VAu₃Cu₂ in P4/mmm, tetragonal / r²SCAN (remark: not the ground state; doubtful) / mean density of states in a window of roughly ±0.2 eV centred on E_F: 0.620 states/eV per atom / Drude ħω_p (rms average over x, y and z): 5.568 eV / bare in-plane plasma frequency ω_p,ab: 6.096 eV / Drude plasma frequency for light polarized along c: 4.324 eV / orientationally averaged ρλ figure of merit: 9.360 10⁻¹⁶ Ω m² / ab-plane ρ × λ: 7.853 10⁻¹⁶ Ω m²
Au₃NbSe₂STe in Cm, monoclinic / revTPSS (remark: doubtful: it includes the strain energy of another functional's geometry) / mixing enthalpy with respect to R3m Au₃NbSe₃Te and R3m Au₃NbS₃Te: -1.342 meV atom⁻¹
NbSi₂ (niobium disilicide) in Cmcm, orthorhombic / MS-PBEl / average volume per atom: 15 Å³/atom [experiment: NbSi2 (P6222): volume = 14.60 Å³/atom (diffraction)]
rutile germanium oxide / PBEsol / E_f: -1.8 eV atom⁻¹ [experiment: formation enthalpy = -580.1 kJ/mol (298.15 K)]
Co₄Pt in Immm, orthorhombic / r2SCAN+rVV10 / E_f: -0.1 eV atom⁻¹
MgMoN₂ in P6₃/mmc, hexagonal, +1% (0001) biaxial strain / HSE12 / calculated bandgap energy: 1.2 eV
Mg2YSi2 in P4/mmm, +1.6% biaxial strain in the (001) plane, other dimensions held / r²SCAN / mean density of states in a window of roughly ±0.2 eV centred on E_F: 0.309 states/eV per atom / ΔE vs. the undeformed cell: 5.650 meV atom⁻¹ / ⟨σ_∥⟩ (tension positive): 2.674 GPa
orthorhombic ZnGeN2 in Pna21, +2.25% biaxial strain in the (001) plane / MACE-MPA-0 (machine-learned potential) / average volume per atom: 12 Å³/atom [experiment: unstrained ZnGeN2 (Pna21): volume = 11.40 Å³/atom (diffraction)]
Sr₃La₄O₉ in R32, rhombohedral / MACE-MPA-0 (machine-learned potential) / E_f: -3.2 eV atom⁻¹
TiRh₅ in Cmmm, orthorhombic, ε_[001] = +1%, uniaxial / r²SCAN (remark: without LO-TO splitting) / highest Γ-point phonon frequency: 257 cm-1
Cs2KWF6 in Fm-3m / r2SCAN+D3(BJ)+SOC / average volume per atom: 19 Å³/atom
Al₂TaC₃ in P3̄m1, trigonal, +1% (101̄0) biaxial strain / MACE-MPA-0 (machine-learned potential) / average volume per atom: 11 Å³/atom
Sc₂HfAu in P4/mmm, tetragonal / MACE-MPA-0 (machine-learned potential) / C44: 49.78 GPa / Poisson's ratio (Voigt–Reuss–Hill average): 0.312 / isotropic aggregate V_P: 3.772 km/s / transverse elastic wave velocity in the polycrystal: 1.970 km/s / Debye temperature from elastic constants: 236.6 K
AuMg₂AlTe₄ in I4̄2m, tetragonal, at 1.5 GPa / HSE06 / calculated lowest direct bandgap: 2.204 eV
CsNaWCl₆ in P312, trigonal / SevenNet-0 (machine-learned potential) / C11: 13.30 GPa / C12: 9.92 GPa / C13: 6.92 GPa / C33: 13.84 GPa / C44: 4.77 GPa
AlGaPBi in Cc / PBEsol / average volume per atom: 25 Å³/atom